formula & symmetry & system & functional & remark & result & lab value \\
\hline
Ca2Au4AgGa3 & P-4m2 & Al substituting for Ga (8-fold site), with 8.33% aluminum & r2SCAN & - & a-axis length 4.323 Å; unit cell dimension c 11.06 Å; avg. dopant–NN distance (8 neighbors) 2.858 Å; lattice volume change on a per-atom basis -0.071 % & - \\
Mg2LaZn2 & - & (100) film, about 9 Å thick (on the ordered crystal's own axes) & r2SCAN & - & work function φ 3.33 eV & - \\
GaAl2PSb2 & Imm2 & - & r2SCAN+SOC & - & electron effective mass m* 0.20 mₑ & - \\
Sc4Ta2B3C & P1 & - & MS-B86bl & - & electronic density of states near the Fermi level (within about 0.4 eV) 0.602 states/eV per atom & - \\
In2GaSb3 & C2/m & Zn substituting for Ga, 1 in 4 & LDA & - & electronic density of states near the Fermi level (within about 0.4 eV) 0.395 states/eV per atom & - \\
LiNbO3-type zinc metastannate & R3c & Nb substituting for Zn, sublattice concentration 1/8 & LDA & doubtful: it includes the strain energy of another functional's geometry & energy of substitution 0.61 eV & - \\
Hf4ZnGa & P4/mcc & (101) surface, 4.0 Å thick film & r2SCAN & - & average nearest-neighbor distance ⟨dNN⟩ 2.748 Å; extent of the slab's atomic coordinates along the surface normal 2.559 Å; shortest nearest-neighbor distance 2.661 Å & - \\
Ge2Bi2Se5 & Cm & (010) surface, 8.6 Å film & r2SCAN+rVV10 & - & E_vac − E_VBM 4.78 eV & - \\
FeMn2CoNi8 & P-31m & - & PBEsol+SOC & - & electronic density of states near the Fermi level (within about 0.4 eV) 1.236 states/eV per atom; highest spin magnetic moment among all atomic sites 2.842 μB; largest magnitude of the atomic orbital moment μL 0.054 μB & - \\
SrCaIn2Al2TeSe7 & P1 & - & HSE06 & - & average distance from Se to its 2 nearest neighbors 2.507 Å & - \\
HfZrAs2S2 & C2 & neutral H interstitial, 30-atom supercell, elemental reference states & PBEsol & - & formation energy 0.58 eV & - \\
Ca2AgAu3Ge2S4Se4 & P2 & - & PET-MAD-S 1.6 (machine-learned potential) & - & maximum zone-centre phonon frequency ω_max of the modelled cell 354.3 cm-1 & - \\
Mg2Zn2Al & P4/mbm & - & HSEsol & - & electronic density of states near the Fermi level (within about 0.2 eV) 0.324 states/eV per atom & - \\
LuPb2 & I4/mmm & (100) surface, 11.5 Å thick film & MS0 & - & work function φ 3.55 eV & - \\
In2Ga2P3Sb & P1 & Si substituting for Ga (site 2 of 2), 1 in 8 & r2SCAN & - & a-axis length 4.157 Å; cell length b 7.138 Å; unit cell dimension c 7.145 Å; avg. dopant–NN distance (4 neighbors) 2.375 Å; lattice volume change on a per-atom basis 0.057 % & - \\
NbPt & - & (100) surface slab, ca. 9 Å thick, outermost niobium exchanged for titanium & PBEsol+SOC & - & work function φ 4.47 eV & - \\
cuprite (dicopper oxide) & - & Sb substituting for Cu, sublattice concentration 1/16 & r2SCAN & - & energy of substitution 1.15 eV & - \\
MgZr3Pt2PdAl2 & Amm2 & (110) surface, 6.9 Å film & PET-OMAD-S (machine-learned potential) & - & surface energy σ 1.84 J m-2 & - \\
Ir2Ni & Pnma & - & HSE06 & - & electronic density of states near the Fermi level (within about 0.4 eV) 0.909 states/eV per atom & - \\
CdSn7O8 & Pmm2 & - & r2SCAN+rVV10 & - & ΔHf -1.37 eV atom⁻¹ & - \\
Y6Au5Sn & Cmmm & neutral Y vacancy (next to 7 Au, 1 Sn and 6 Y), 36-atom cell & optPBE-vdW & - & electronic density of states near the Fermi level (within about 0.4 eV) 0.650 states/eV per atom & - \\
SrReF6 & Fm-3m & (110) surface, 9.2 Å film & HSE06 & - & average nearest-neighbor distance ⟨dNN⟩ 2.002 Å; extent of the slab's atomic coordinates along the surface normal 8.877 Å; shortest nearest-neighbor distance 1.892 Å & - \\
BaSrAg8Zn2 & P-6m2 & - & optPBE-vdW & - & ΔHf -0.21 eV atom⁻¹ & - \\
ordered W0.75Mo0.25O2 & Cm & - & r2SCAN+rVV10 & - & electronic density of states near the Fermi level (within about 0.4 eV) 0.184 states/eV per atom & - \\
HfAu4Hg & C2/m & - & MACE-MPA-0 (machine-learned potential) & doubtful: it relaxed to a cell whose proportions differ from the given one's by over 8% & VRH shear modulus G 25.37 GPa; E_Hill 70.07 GPa; ν (Hill average) 0.381; speed of sound (longitudinal, polycrystalline) 2.822 km s⁻¹; polycrystalline transverse sound velocity 1.237 km s⁻¹; Debye temperature from elastic wave velocities 154.5 K & - \\
SrGaBi & Pnma & (010) surface, 9.7 Å thick film & PBEsol+D3(BJ) & - & EA 3.59 eV & - \\
melilite-type Sr2CoGe2O7 & - & Ga substituting for Co, sublattice concentration 1/4 & PBEsol & doubtful: the moment doesn't fit the electron count, so bands are partly filled on this k-mesh & calculated largest energy gap near the Fermi level 0.863 eV; calculated highest occupied to lowest unoccupied eigenvalue gap 0.000 eV & - \\
IrPtSi & P4/nmm & - & SevenNet-l3i5 (machine-learned potential) & - & cell volume per atom 15.1 Å^3/atom & - \\
La4Cs4Se3STe4 & R3m & - & r2SCAN & - & cell volume per atom 39.5 Å^3/atom & - \\
Ti2AlSn & P4/mmm & Mo substituting for Ti, sublattice concentration 1/16 & r2SCAN+D3(BJ) & doubtful & energy of substitution 0.97 eV & - \\
Fe5Co4Ni & P4/m & - & BLYP & - & magnetic moment per atom 2.11 Bohr magnetons per atom & Fe5Co4Ni (alloy, Im-3m): saturation moment per atom 2.126 μB (300 K, VSM saturation at room temperature) \\
InSbSe2 & R-3m & (10-10) surface, 12.0 Å thick film & PBEsol & - & surface energy σ 0.34 J m-2 & - \\